{"compound": "AgPd2Sn", "space_group": "F-43m", "method": "DFT-PBE", "V/N [A^3/atom]": 17.3}
{"compound": "ScV2N2Br", "space_group": "P-6m2", "method": "PW91", "V/N [A^3/atom]": 13.2}
{"compound": "SnReS4", "space_group": "P3m1", "method": "rev-vdW-DF2", "V/N [A^3/atom]": 20.5}
{"compound": "BaSrMg4Bi4", "space_group": "P-3m1", "system": "+1.2% [1-100] uniaxial strain", "method": "DFT-PBE", "V/N [A^3/atom]": 34.0}
{"compound": "YNi2Al3", "space_group": "P6/mmm", "method": "DFT (LDA)", "V/N [A^3/atom]": 15.0}
{"compound": "CrVO4", "space_group": "Cmmm", "method": "DFT-PBEsol", "V/N [A^3/atom]": 9.5, "observed": "CrVO4 (Cmcm): volume 11.38 Å³/atom (diffraction)"}
{"compound": "Sc2AlN3", "space_group": "P-3m1", "system": "+3% [1-100] uniaxial strain", "method": "AM05", "V/N [A^3/atom]": 10.4}
{"compound": "SnTiO2Se", "space_group": "Pmm2", "method": "DFT (LDA)", "V/N [A^3/atom]": 16.3}